[BLYP] CaAuNiP2 in No. 119: calculated band gap = 0.00 eV
[r²SCAN] In3Al2P5 in No. 160, +1.6% uniaxial strain along [0001]: calculated band gap = 1.52 eV; vs measured: In3Al2P5 (alloy, P63mc): band gap 2.23 eV (nanostructure, 300 K, photoluminescence)
[GW (G0W0 from PBE)] rock-salt NaCl in Fm-3m: calculated band gap = 8.22 eV; vs measured: band gap 9.1 eV
[HSE06@PBE] Ta2O5 in No. 55: calculated band gap = 4.96 eV; vs measured: Ta2O5 (phase not stated): band gap 4.0 eV (n-type)
[r²SCAN] Pd3NiGe4 in No. 6, at 2.5 GPa: calculated band gap = 0.00 eV
[HSE] CuBr, two-dimensional crystal: calculated band gap = 3.17 eV
[GW (G0W0 from PBE)] 3R-WS2 in R3m: calculated band gap = 1.30 eV; vs measured: optical gap 2.07 eV (3R)
[revPBE+D3(BJ)] Bi3SbTe6 in Cm, +2% biaxial strain in the (100) plane, other dimensions held (remark: doubtful: the gap is so narrow that the bands may be crossed or inverted): calculated band gap = 0.14 eV